| crystal | symmetry | functional | volume [Å³ per atom] | lab value |
|---|---|---|---|---|
| rhombohedral RbNbO$_{3}$ | R3m | r2SCAN meta-GGA | 13.7 | RbNbO3 (P-1): volume 17.24 Å³/atom (diffraction) |